DFT results

Ga3Rh (P4_2/mnm, tetragonal) | GGA-PBEsol | energy of formation: -0.4 eV per atom [experiment: formation enthalpy -179.6 kJ/mol (powder, high-temperature direct synthesis calorimetry)]
LaCu2 (P6/mmm) | r²SCAN0 | energy of formation: -0.2 eV per atom
Ba3GeS5 (Pnma) | GGA-PBEsol | calculated band gap: 2.0 eV [experiment: band gap 3.0 eV (orthorhombic, single crystal)]
alpha-MoSi2 (I4/mmm), on the r2SCAN structure | RPA | energy of formation: -0.4 eV per atom [experiment: formation enthalpy -0.455 eV/atom (298 K)]